- cubic K3Bi (space group Fm-3m): r²SCAN+rVV10, at 300 K with vibrations vibrationally corrected r²SCAN volume at 300 K 40.46 A^3/atom [measured: K3Bi (P63/mmc): volume = 45.17 Å³/atom (diffraction)]
- lithium calcium hafnium nitride Li₃CaHf₁₂N₁₆ (space group Im3̄m): r²SCAN, from the optical spectrum free-carrier plasma frequency ω_p 5.52 eV
- Ge₆W₈Mo₃As₆Te₅Se₂S₁₅ (space group P3): r²SCAN+rVV10 phonon mean free path at 50% cumulative lattice thermal conductivity at 300 K (BTE, r2SCAN) 243.9 nm, directionally averaged lattice thermal conductivity κ_l at 300 K for a monoisotopic composition (Peierls–Boltzmann equation, r2SCAN) 40.56 W/m-K, four-phonon scattering rate of heat-carrying phonons normalized to their total rate at 300 K (Boltzmann equation, r2SCAN functional) 6.0 %
- Bi2Fe4O9 (space group Pbam): r²SCAN+U highest magnetic moment on any atom 3.95 Bohr magnetons, magnetic polarization J 0.00 T, energy of the lowest non-ferromagnetic order relative to the ferromagnetic state -191 meV per magnetic atom [measured: ordered moment = 3.52 μB (single crystal, for Fe, 15 K, single-crystal neutron diffraction)]
- intermetallic NaSnBi₃ (space group R3m): r²SCAN+rVV10 formation energy from the elements -0.12 eV/atom
- aluminum tetraoxycarbide (space group Cmc2₁): Boltzmann equation in r²SCAN ratio of coherence conductivity κ_c to total lattice thermal conductivity κ_L at 300 K (BTE with the r2SCAN functional) 0.55 %, lattice thermal conductivity anisotropy κ_max/κ_min at 300 K (r2SCAN) 1.6, smallest principal value of the lattice thermal conductivity tensor at 300 K calculated with the r²SCAN functional 37.1 W/m-K, r2SCAN average phonon linewidth-to-frequency ratio at 300 K 0.4 %, r2SCAN BTE lattice thermal conductivity at 300 K, averaged over x, y and z 47.73 W/m-K
- intermetallic Ag₄CdSn (space group Amm2): DFT (PBEsol) shear modulus 29 GPa, Young modulus 79 GPa
- Ta4C3 (space group C2/m): r2SCAN meta-GGA mean atomic volume 12.3 A^3/atom
- lanthanum tristannide (space group R3̄m): DFT-LDA crystal density 7.89 g/cm^3, energy relative to competing phases 35 meV per atom, total density of states (TDOS) at E_F 0.53 per eV per atom
- magnesium zirconium nitride Mg₃Zr₄N₇ (space group C2/m): r²SCAN+rVV10, from the optical spectrum free-carrier plasma frequency ω_p 3.45 eV
- AuZnCuSiTe₄ (space group I4̄): HSE06 hybrid DFT theoretical energy band gap 1.12 eV
- calcium aluminum arsenide CaAl₂As₂ (space group R3̄m): HSE06+D3 mean atomic volume 22.3 A^3/atom
- Hf₂Ac₂O₅S₂ (space group I4/mmm): r2SCAN meta-GGA net magnetic moment μ 0.00 μ_B/atom
- CaNb4O8 (space group Cm): r²SCAN, for the best-conducting or the mean polarisation (remark: above a zero of ε1 at 0.60 eV that is too damped to count) energy of the lowest-lying plasmon mode for the most conducting or the mean polarization 13.13 eV
- ThVB₂O₆ (space group R3̄), temperature: 300, grain: 50: HSE06 hybrid DFT (remark: without scattering by spins) lattice contribution to the thermal conductivity at 300 K, maximum over all directions (Boltzmann transport, HSE06) 4.03 W/m-K, isotopically pure mean κ_L at 300 K (HSE06, BTE) 4.02 W/m-K, phonon thermal conductivity along a at 300 K from the BTE with HSE06 force constants 4.03 W/m-K, κ_L along b at 300 K (BTE, HSE06) 4.03 W/m-K, HSE06 lattice thermal conductivity κ_lat in the c direction at 300 K from the phonon Boltzmann equation 3.85 W/m-K
- (110)-oriented Cu₄Si₅S₈ surface (space group I4̄m2): r2SCAN meta-GGA (remark: may be polar) specific surface energy 0.68 J m⁻²